DFT results

MgZn2S3 [P3m1]
functional: GW (G0W0 from PBEsol)
calculated E_g^dir: 3.517 eV

TaScBa2O6 [Fm-3m, no. 225], fixed Ba2GaTaO6 cell
functional: LAK
calculated E_g^dir: 3.930 eV
lab value: unstrained TaScBa2O6 (Fm-3m): band gap 4.66 eV (powder, diffuse reflectance)

Hf2PbSnO6 [Amm2, no. 38]
functional: DFT (PBE)
calculated E_g^dir: 2.445 eV

ordered Ge0.5Si0.5O2 [C2, no. 5], +2.4% [100] uniaxial strain, lateral dimensions fixed
functional: HSE06@PBE
calculated E_g^dir: 5.561 eV